V3Pt (Pm-3n): calculated and measured properties

Lattice constant a
- expt.: 4.814 Å (A15)
- expt.: 4.817 Å (A15)
- calculated, DFT (LDA): 4.717 Å

Volume
- expt.: 13.95 Å³/atom (diffraction)
- expt.: 13.89 Å³/atom (diffraction)
- calculated, DFT-PBE: 13.92 Å³/atom
- calculated, PET-MAD-S 1.6 (machine-learned potential): 13.75 Å³/atom
- calculated, LAK: 14.04 Å³/atom
- calculated, DFT (LDA): 13.12 Å³/atom

Band gap
- expt.: 0 eV (A15, a metal, no gap)
- calculated, DFT (LDA): 0.00 eV
- calculated, LAK: 0.00 eV
- calculated, DFT-PBE: 0.00 eV